DFT results

compound	symmetry	case	method	remark	result	measured
SnO	Pmn21	-	r²SCAN+rVV10	-	VRH shear modulus G 15.15 GPa; VRH Young's modulus 36.50 GPa; ν$_{VRH}$ 0.205	-
GaAl6P7	R3m	-	MACE-MPA-0+D3(BJ) (machine-learned potential)	-	VRH shear modulus G 43.05 GPa; VRH Young's modulus 112.8 GPa; stiffness matrix element C11 169.2 GPa; stiffness matrix element C12 70.64 GPa; stiffness matrix element C13 57.58 GPa; stiffness matrix element C33 180.1 GPa	-
Cu$_2$ScAlO$_4$	No. 164	-	SevenNet-l3i5+D3(BJ) (machine-learned potential)	-	VRH shear modulus G 50.47 GPa; VRH Young's modulus 136.7 GPa; stiffness matrix element C11 210.8 GPa; stiffness matrix element C12 85.93 GPa; stiffness matrix element C13 104.3 GPa; stiffness matrix element C33 500.4 GPa	-
mercury sulfide (HgS)	No. 216	fixed HgSe cell	Stillinger-Weber (force field)	-	VRH shear modulus G 23.36 GPa; VRH Young's modulus 59.99 GPa; stiffness matrix element C11 69.82 GPa; stiffness matrix element C12 34.60 GPa; stiffness matrix element C44 28.22 GPa; ν$_{VRH}$ 0.284	unstrained HgS (cubic, F-43m): C44 = 26.4 GPa; unstrained HgS (β, F-43m): C11 = 81.3 GPa (300 K), C12 = 62.2 GPa (300 K)
In$_2$AlNSb$_2$	No. 156	-	MACE-MPA-0 (machine-learned potential)	-	VRH shear modulus G 13.76 GPa; VRH Young's modulus 37.89 GPa; stiffness matrix element C11 65.51 GPa; stiffness matrix element C12 38.27 GPa; stiffness matrix element C13 40.35 GPa; stiffness matrix element C33 101.3 GPa	-
K$_4$SnTe$_4$	No. 215	-	SevenNet-0 (machine-learned potential)	-	VRH shear modulus G 3.21 GPa; VRH Young's modulus 8.58 GPa; stiffness matrix element C11 15.58 GPa; stiffness matrix element C12 5.41 GPa; stiffness matrix element C44 2.33 GPa; ν$_{VRH}$ 0.338	-
In$_3$GaSe$_4$	No. 156	-	DFT (LDA)	-	VRH shear modulus G 15.31 GPa; VRH Young's modulus 39.15 GPa; stiffness matrix element C11 75.98 GPa; stiffness matrix element C12 24.20 GPa; stiffness matrix element C13 12.33 GPa	-
Fe$_9$Pt$_2$Ge	No. 65	-	PET-OMat-S (machine-learned potential)	-	VRH shear modulus G 25.79 GPa; VRH Young's modulus 72.94 GPa; ν$_{VRH}$ 0.414; aggregate compressional wave velocity V$_P$ 4.085 km s⁻¹; isotropic aggregate V$_S$ 1.566 km s⁻¹; elastic Debye temperature θ$_D$ 226.6 K	-
trigonal tellurium	-	-	PBE+D3(BJ)	-	VRH shear modulus G 23.97 GPa; VRH Young's modulus 59.04 GPa; stiffness matrix element C11 55.12 GPa; stiffness matrix element C12 12.25 GPa; stiffness matrix element C13 33.61 GPa; stiffness matrix element C33 87.35 GPa	shear modulus = 16.67 GPa (A8, approximate), Young's modulus = 39 GPa, C11 = 32.57 GPa (single crystal), C12 = 9 GPa (single crystal, 293 K, ultrasonic), C13 = 24.9 GPa (single crystal), C33 = 71.7 GPa (trigonal, single crystal, 298 K)
Ba$_2$CaMoO$_6$	No. 87	-	DFT-PBE	-	VRH shear modulus G 33.00 GPa; VRH Young's modulus 90.01 GPa; stiffness matrix element C11 178.4 GPa; stiffness matrix element C12 74.33 GPa; stiffness matrix element C13 69.05 GPa	-
zinc-blende gallium arsenide	No. 216	-	PBEsol+D3	-	VRH shear modulus G 42.76 GPa; VRH Young's modulus 106.8 GPa; stiffness matrix element C11 109.2 GPa; stiffness matrix element C12 51.79 GPa; stiffness matrix element C44 55.85 GPa	shear modulus = 48.7 GPa, Young's modulus = 117 GPa, C11 = 118.8 GPa (single crystal, 293 K, ultrasonic), C12 = 56.6 GPa (zincblende), C44 = 59.2 GPa (cubic, single crystal)
W2GeSi3	Pm	-	SevenNet-l3i5 (machine-learned potential)	-	VRH shear modulus G 95.97 GPa; VRH Young's modulus 251.3 GPa; ν$_{VRH}$ 0.309; aggregate compressional wave velocity V$_P$ 5.817 km s⁻¹; isotropic aggregate V$_S$ 3.057 km s⁻¹; elastic Debye temperature θ$_D$ 420.9 K	-
Ge$_5$SnN$_8$	No. 6	-	DFT-PBE	-	VRH shear modulus G 64.59 GPa; VRH Young's modulus 168.4 GPa	-
Y$_3$GaP$_4$	No. 221	fixed Y$_3$InP$_4$ cell	DFT-r2SCAN	-	VRH shear modulus G 44.95 GPa; VRH Young's modulus 112.8 GPa; stiffness matrix element C11 165.2 GPa; stiffness matrix element C12 32.42 GPa; stiffness matrix element C44 34.47 GPa; ν$_{VRH}$ 0.255	-
zinc-blende SiGe	F-43m	at 4 GPa	DFT-r2SCAN	-	VRH shear modulus G 66.50 GPa; VRH Young's modulus 163.8 GPa; stiffness matrix element C11 167.3 GPa; stiffness matrix element C12 68.83 GPa; stiffness matrix element C44 81.32 GPa	-
NbMnCoAl	No. 216	-	SevenNet-0 (machine-learned potential)	-	VRH shear modulus G 57.42 GPa; VRH Young's modulus 156.4 GPa; stiffness matrix element C11 238.7 GPa; stiffness matrix element C12 163.0 GPa; stiffness matrix element C44 75.92 GPa; ν$_{VRH}$ 0.361	-
ScNiP	No. 216	-	DFT-PBEsol	-	VRH shear modulus G 76.92 GPa; VRH Young's modulus 195.6 GPa; stiffness matrix element C11 241.4 GPa; stiffness matrix element C12 93.12 GPa; stiffness matrix element C44 78.84 GPa	-
selenium (Se)	No. 152	-	AM05	-	VRH shear modulus G 11.89 GPa; VRH Young's modulus 28.42 GPa; stiffness matrix element C11 16.47 GPa; stiffness matrix element C12 3.87 GPa; stiffness matrix element C13 16.89 GPa	shear modulus = 6.46 GPa (gray), Young's modulus = 23.4 GPa (hexagonal, isotropic average of single-crystal elastic constants, ultrasonics), C11 = 18.7 GPa (hexagonal, single crystal, 300 K), C12 = 6.6 GPa (at room temperature, on a single crystal), C13 = 20.2 GPa (at room temperature, on a single crystal)
La$_3$LiAu$_2$O$_6$	No. 12	-	MACE-MPA-0 (machine-learned potential)	-	VRH shear modulus G 26.57 GPa; VRH Young's modulus 71.95 GPa; ν$_{VRH}$ 0.354; aggregate compressional wave velocity V$_P$ 4.226 km s⁻¹; isotropic aggregate V$_S$ 2.009 km s⁻¹; elastic Debye temperature θ$_D$ 251.2 K	-
In$_3$PNSb	No. 44	-	MACE-MPA-0 (machine-learned potential)	-	VRH shear modulus G 20.05 GPa; VRH Young's modulus 54.62 GPa	-
Mg$_2$Zn$_5$O$_7$	No. 160	-	MACE-MPA-0+D3(BJ) (machine-learned potential)	-	VRH shear modulus G 42.02 GPa; VRH Young's modulus 114.2 GPa; stiffness matrix element C11 210.5 GPa; stiffness matrix element C12 104.7 GPa; stiffness matrix element C13 88.44 GPa; stiffness matrix element C33 226.1 GPa	-
Cd4SSeTe2	P3m1	-	MACE-MPA-0 (machine-learned potential)	-	VRH shear modulus G 12.61 GPa; VRH Young's modulus 34.00 GPa; stiffness matrix element C11 54.76 GPa; stiffness matrix element C12 30.59 GPa; stiffness matrix element C13 24.95 GPa; stiffness matrix element C33 64.57 GPa	-
CoCu2Al	P4mm	-	EAM (force field)	doubtful: it relaxed to a cell whose proportions differ from the given one's by over 8%	VRH shear modulus G 31.36 GPa; VRH Young's modulus 85.60 GPa; stiffness matrix element C11 116.4 GPa; stiffness matrix element C12 101.2 GPa; stiffness matrix element C13 101.1 GPa; stiffness matrix element C33 111.8 GPa	-
Mg$_3$ZnO$_4$	No. 221	-	DFT (LDA)	-	VRH shear modulus G 126.0 GPa; VRH Young's modulus 305.4 GPa; stiffness matrix element C11 329.6 GPa; stiffness matrix element C12 99.54 GPa; stiffness matrix element C44 134.0 GPa	-